{"formula": "Al6Se5S", "sg": "P3m1", "case": "(0001) plane strained biaxially by -1.5%", "xc": "rev-vdW-DF2", "volume [Å³/atom]": 24.0}
{"formula": "Hf3InN", "sg": "Pm-3m", "xc": "MN15-L", "reflectance at 589 nm [%]": 41.72, "refractive index at 589 nm": 3.825, "extinction coefficient at 589 nm": 1.724, "refractive index at 193 nm": 1.698, "extinction coefficient at 193 nm": 1.885}
{"formula": "Cr3Sn", "sg": "Pm-3n", "xc": "hybrid DFT (HSE06)", "volume [Å³/atom]": 13.1}
{"formula": "C2HgN2Se2", "sg": "P21/c", "case": "-3% uniaxial deformation along [010]", "xc": "r2SCAN+D3(BJ)", "energy relative to the unstrained cell [meV/atom]": 0.824, "uniaxial stress, positive in tension [GPa]": -0.435}
{"formula": "MnFe3Co3Pt", "sg": "Pmm2", "xc": "DFT (r2SCAN)", "density of states within about 0.2 eV of the Fermi level [states/eV per atom]": 0.550, "spin polarisation near the Fermi level [%]": -52.00, "largest spin moment on one atom [μB]": 3.439}
{"formula": "Y2TeO6", "sg": "I-42m", "experimental value": "Y2TeO6 (P212121): volume 13.08 Å³/atom (293 K, diffraction)", "xc": "hybrid DFT (HSE06)", "volume [Å³/atom]": 14.2}
{"formula": "Ti4Al3", "sg": "P6/mmm", "xc": "DFT (r2SCAN)", "lattice constant a [Å]": 5.148, "lattice constant c [Å]": 4.932, "density [g/cm³]": 3.997, "mean distance to the nearest neighbour [Å]": 2.574, "shortest distance from Ti to its first shell of neighbours [Å]": 2.269, "longest distance from Ti to its first shell of neighbours [Å]": 3.181}
{"formula": "CsO2Cl", "sg": "Cmcm", "case": "(100) plane strained biaxially by -3%", "xc": "hybrid DFT (HSE06)", "volume [Å³/atom]": 23.4}